DFT results

We ran MACE-MPA-0 (machine-learned potential) on SC16 gallium arsenide (space group Pa$\bar{3}$) and found that its average volume per atom is 22.1 Å3/atom. In experiments on GaAs (F-43m), the volume is 22.59 Å³/atom (diffraction).
We ran r2SCAN+D3(BJ) on monoclinic La$_3$Ru$_2$Si$_3$ (space group C2/m) and found that its average volume per atom is 22.8 Å3/atom.
We ran HSE06+D3(BJ) on monoclinic C$_5$H$_{12}$N$_2$S (space group P2$_1$/c) (at a pressure of 2 GPa) and found that its average volume per atom is 7.8 Å3/atom. In experiments on C5H12N2S (P21/c) at ambient pressure, the volume is 9.82 Å³/atom (293 K, diffraction).
When trigonal Mg$_4$BC (space group P3m1) is calculated with PET-OMat-S (machine-learned potential), the average volume per atom is 14.9 Å3/atom.
When monoclinic FrAgSnCl$_2$F$_4$ (space group C2) (+1.6% (001) biaxial strain) is calculated with HSE06, the average volume per atom is 27.1 Å3/atom.
We ran PBEsol on tetragonal Mg$_5$La (space group P4/mmm) and found that its average volume per atom is 24.7 Å3/atom.
When cubic TaCo$_2$Al (space group Fm$\bar{3}$m) is calculated with PBEsol, the average volume per atom is 12.7 Å3/atom.
We ran HSE06 on monoclinic BaLaNiSbO$_6$ (space group Cm) (at a pressure of 8 GPa) and found that its average volume per atom is 12.4 Å3/atom.
We ran vdW-DF-C09 on HgZnSSe (space group P63mc) and found that its average volume per atom is 24.4 Å3/atom.
When tetragonal Rb$_4$HfS$_4$ (space group I$\bar{4}$2m) (at a pressure of 2 GPa) is calculated with HSE06, the average volume per atom is 36.9 Å3/atom.
We ran r²SCAN on monoclinic sodium octafluorotantalate (space group C2/c) (-2% (100) biaxial strain) and found that its average volume per atom is 11.8 Å3/atom. As measured, unstrained Na3TaF8 (C2/c) has a volume of 12.28 Å³/atom (153 K, diffraction).
When tetragonal In$_2$SnTe (space group I$\bar{4}$2d) is calculated with PBEsol, the average volume per atom is 35.9 Å3/atom.
When alpha-quartz silica (space group P3$_2$21) is calculated with HSE06, the average volume per atom is 13.1 Å3/atom. Measurements on it find a volume of 12.54 Å³/atom (diffraction).
We ran r2SCAN+D3(BJ) on C2As2F12N2Te4 (space group P21/c) (at 1 GPa) and found that its average volume per atom is 17.5 Å3/atom.
When C6H6In2F2Se4 (space group P-1) (at 1 GPa) is calculated with rVV10, the average volume per atom is 15.6 Å3/atom.
We ran PET-OMAD-S (machine-learned potential) on Sr3Ag2Zn2As4 (space group P-3m1) and found that its average volume per atom is 23.3 Å3/atom.
When tetragonal Ag$_2$NiAu (space group P4/mmm) (at a pressure of 4.5 GPa) is calculated with HSE06, the average volume per atom is 15.2 Å3/atom.
When trigonal TiMoS$_2$Se$_2$ (space group P3m1) is calculated with HSE06+D3(BJ), the average volume per atom is 18.5 Å3/atom.
We ran PET-MAD-S 1.6 (machine-learned potential) on orthorhombic barium cuprate (space group Cmmm) (-0.8% [010] uniaxial strain) and found that its average volume per atom is 15.2 Å3/atom.
We ran PBEsol on cubic KGa$_6$ (space group Pm$\bar{3}$m) and found that its average volume per atom is 30.8 Å3/atom.
We ran r²SCAN on trigonal V$_2$MoO$_6$ (space group P$\bar{3}$1m) (+3.6% (0001) biaxial strain) and found that its average volume per atom is 10.4 Å3/atom.
When Cd5SeTe4 (space group I-4m2) is calculated with Stillinger-Weber (force field), the average volume per atom is 32.7 Å3/atom.
When cubic Ag$_2$HfSO$_6$ (space group Fm$\bar{3}$m) is calculated with PET-OMat-S+D3(BJ) (machine-learned potential), the average volume per atom is 10.6 Å3/atom.
When monoclinic LaAlTiO$_5$ (space group C2/c) (+1.5% (001) biaxial strain) is calculated with HSE06, the average volume per atom is 12.8 Å3/atom.